DFT results

MgTiPt2 (space group Fm-3m)
functional: r²SCAN
calculated band gap: 0.00 eV

SrTe2 (space group No. 140)
functional: HSE06
calculated band gap: 0.89 eV

Zn8Ge8Te8SO47 (space group No. 1)
functional: PBE0
calculated band gap: 3.48 eV

SrCaO2 (space group R-3m)
functional: HSE06
calculated band gap: 4.94 eV

langasite-type HfGa5La3O14
functional: r²SCAN
calculated band gap: 4.52 eV

defect chalcopyrite cadmium indium selenide (space group No. 82)
functional: G0W0 with spin-orbit coupling
calculated band gap: 1.99 eV
measured: band gap 1.3 eV (β, indirect, absorption edge)

CuC3N3H4Cl (space group No. 2)
functional: DD-r2SCANH with spin-orbit coupling
calculated band gap: 5.23 eV

Pd5Sc4Sr (space group No. 123)
functional: r²SCAN
calculated band gap: 0.00 eV

CdSr2As2 (space group No. 36)
functional: HSE06
calculated band gap: 1.28 eV

Bi12SnO20 (space group I23)
functional: HSE06
calculated band gap: 3.51 eV
measured: band gap 2.86 eV (powder, 295 K, diffuse reflectance)

Rh2SrO4 (space group No. 59)
functional: HSE06
calculated band gap: 3.18 eV

Na2Ba6Nb2O9(PO4)2 (space group P-3m1)
functional: HSE06
calculated band gap: 4.75 eV

ZnCdSeS (space group No. 160)
functional: HSE06
calculated band gap: 1.63 eV
measured: Cd0.5Zn0.5S0.5Se0.5 (wurtzite, P63mc): band gap 2.43 eV (film, 300 K, optical transmission)

Y2In (space group P63/mmc)
functional: PBEsol
calculated band gap: 0.00 eV

Rh3Fe4Zn4MgO16 (space group No. 12)
functional: HSE06
calculated band gap: 0.00 eV

CuAg24P23S24 (space group No. 8)
functional: HSE06
calculated band gap: 0.23 eV